| formula | space group | method | result | experimental value |
|---|---|---|---|---|
| CsMoP2Te7 | No. 5 | r²SCAN | computed minimum vertical gap between the valence and conduction bands 0.65 eV | - |
| Cs2AgBiBr6 | Fm-3m | HSE06 | computed minimum vertical gap between the valence and conduction bands 3.21 eV | Cs2AgBiBr6 (Fm-3m): smallest direct gap = 2.5 eV (film, optical absorption) |
| ClSZr | No. 59 | r²SCAN | crystal density 3.76 g/cc; signed distance to the hull of all other phases (positive above) 4 meV per atom; cohesive energy 5.27 eV atom⁻¹; electronic density of states at the Fermi level N(EF) 0.39 per eV per atom | - |
| plumbous hydroxide (Pb(OH)2) | No. 36 | r2SCAN+rVV10 | crystal density 6.61 g/cc; signed distance to the hull of all other phases (positive above) 76 meV per atom; cohesive energy 3.77 eV atom⁻¹ | Pb(OH)2 (phase not stated): density = 5.69 g/cm³ |